crystal  space group  case  measured  theory  remark  result
Ba2TaO4  #139  ε_[001] = +0.8%, uniaxial  -  r²SCAN+rVV10  -  volume 15.9 Å³/atom
Hf2PdSi2  #12  -  -  SOGGA11  -  calculated electronic band gap 0.00 eV
C22H4F8O2  #2  at 6 gigapascals  -  PET-MAD-S 1.6+D3(BJ) (machine-learned potential)  -  lowest optical phonon frequency at Γ (imaginary shown as negative) 64.70 1/cm
Bi6S4Se2Te3  #8  -  -  rev-vdW-DF2  -  avg. NN distance at the Bi site (6 neighbors) 2.980 Å
Zn2GaPN4  #82  -  -  r2SCAN meta-GGA  -  hole effective mass mh* harmonically averaged over directions 1.003 m0
Co4CuIn3  P3m1  -  -  MACE-MPA-0 (machine-learned potential)  without LO-TO splitting  maximum zone-center phonon frequency (no LO-TO splitting) 208 1/cm
C10H6Cl2N2S2  P-1  -  -  evGW0@r²SCAN  -  calculated direct band gap 4.707 eV
NaBaCdSb  P4/nmm  -  -  DFT-LDA  doubtful  N(E) within ~0.2 eV of EF 0.337 states/eV per atom
RaCr2Bi2  I4/mmm  -  -  TPSS  -  magnetic moment per atom 0.00 Bohr magnetons per atom
NaCrSe2  #164  -  NaCrSe2 (R-3m): saturation moment per atom 0.75 μB (single crystal, in a saturating field, 2 K, SQUID magnetometry)  MGGAC  -  magnetic moment per atom 0.75 Bohr magnetons per atom
C6H5FN2  P-1  at 4.5 GPa  -  PET-MAD-S 1.6+D3(BJ) (machine-learned potential)  -  volume 8.2 Å³/atom
Ca4Bi4O8IBr3  #8  biaxial ε∥ = -1%, (010) plane  -  MACE-MPA-0 (machine-learned potential)  -  volume 21.0 Å³/atom
Mn3NP  Cmcm  no spin  -  OFR2  -  N(E) within ~0.4 eV of EF 1.334 states/eV per atom
AgAuS  #1  ordered P1 structure with 62% unlike-atom pairs  -  r²SCAN+D3(BJ)  -  calculated electronic band gap 1.55 eV
P4SO6  #14  at 2 gigapascals  -  r²SCAN+D3(BJ)  without LO-TO splitting  maximum zone-center phonon frequency (no LO-TO splitting) 977 1/cm
PbTiGeO5  #15  -  -  HSE06 hybrid DFT  -  calculated electronic band gap 3.11 eV
CaSnSeO6  #149  -  -  DFT (PBEsol)  -  calculated direct band gap 2.470 eV
BaCaMnCoO5  #139  ε_[001] = +2%, uniaxial  -  HSE06 hybrid DFT  -  maximum spin magnetic moment on a single atom 3.516 μ_B
CaTiIrAl  #216  -  -  DFT (PBEsol)  -  volume 16.5 Å³/atom
MoSi2-type Ti2Pd  -  -  a = 3.09, c = 10.084 Å (C11b)  r2SCAN meta-GGA  -  lattice parameter a 3.104 Å; c lattice constant 9.945 Å; density 7.008 g/cc; mean NN distance 2.735 Å; minimum first-shell distance around Pd 2.735 Å; first-shell Pd bond distance (max.) 2.735 Å
NaIn4I5  #166  -  -  HSE06 hybrid DFT  -  K0 14 GPa
Rb2SBr4  I4/mmm  +4.5% shear strain between [100] and [001]  -  rSCAN  doubtful  hole effective mass mh* harmonically averaged over directions 6.672 m0
SrCaTi2N4  #99  -  -  DFT (PBEsol)  -  formation energy from the elements -1.53 eV/atom
V3FeCo4  #139  at 2.5 gigapascals  -  r2SCAN meta-GGA  doubtful  magnetic moment per atom 0.00 Bohr magnetons per atom